Crystal	Symmetry	System	experiment	Theory	Result
wurtzite ZnPo	-	-	-	hybrid DFT (HSE06)	calculated minimum direct energy gap 0.460 eV
SnS	Pm-3m, #221	-	-	hybrid DFT (HSE06)	electronic density of states near the Fermi level (within about 0.2 eV) 0.372 states/eV per atom; average Fermi velocity 6.512 10⁵ m/s
C4H12I4N2	P-1, #2	at 1.5 GPa	C4H12I4N2 (P-1): a = 6.519, b = 7.495, c = 8.131 Å (single crystal, 295 K, single-crystal X-ray diffraction, on the paper's own axes)	hybrid DFT (HSE06)	lattice parameter along the a axis 6.456 Å; unit cell dimension b 7.349 Å; unit-cell edge length c 8.002 Å; theoretical density 3.255 g/cm³; average nearest-neighbor distance ⟨dNN⟩ 1.362 Å; minimum distance from C to its nearest neighbors 1.086 Å
Cu2In2SiGeSe8	C2, #5	-	-	DFT (r2SCAN)	hole effective mass (harmonic mean over directions) 0.400 m_0